DFT results

Formula; Space group; System; Functional; Computed band-gap energy [eV]; lab value
trigonal YAlN₂; P3m1; constrained to the InAlN₂ lattice; PBEsol; 1.84; -
hexagonal RbO; P6₃/mmc; -; PBE; 1.92; -
alpha-diplatinum silicide; -; (001)-plane biaxial strain: +3%, cell clamped out of plane; PBEsol; 0.00; -
B3 beryllium telluride; -; uniaxial strain ε = -1% along [111]; HSE06; 2.52; unstrained BeTe (F-43m): band gap = 2.8 eV (indirect)
half-Heusler ScPdSb; F4̄3m; at 1.5 GPa; HSE06; 0.51; ScPdSb (F-43m) at ambient pressure: band gap = 0.23 eV
rhombohedral cadmium chloride; R3̄m; (0001)-plane biaxial strain: +2.4%, cell clamped out of plane; HSE06@PBE; 4.62; unstrained CdCl2 (R-3m): band gap = 6.4 eV (single crystal, near-normal-incidence reflectance)
NaCl-type strontium sulfide; -; +1.5% (001) biaxial strain; PBE+D3(BJ); 2.50; unstrained SrS (rock salt, Fm-3m): band gap = 4.3 eV (indirect)
trigonal InBNP; P3m1; -; HSE06; 0.70; -
tetragonal potassium tetrabromopalladate(II); P4/mmm; uniaxial strain ε = +1% along [001]; PBEsol; 1.17; unstrained K2PdBr4 (P4/mmm): optical gap = 1.82 eV (single crystal, 8 K, optical absorption)
CsCl-type TiRu; -; (001)-plane biaxial strain: +1%, cell clamped out of plane; PBE; 0.00; unstrained TiRu (B2, Pm-3m): band gap = 0 eV (a metal, no gap)
Ga2AlN3; P3m1; +3% biaxial strain in the (0001) plane; PBEsol; 1.86; Ga2AlN3 (alloy, P63mc): band gap = 4.09 eV (film, photoluminescence peak)
HfSiO4; I41/amd; at 6 GPa; HSE06@PBE; 7.56; HfSiO4 (amorphous) at ambient pressure: band gap = 6.0 eV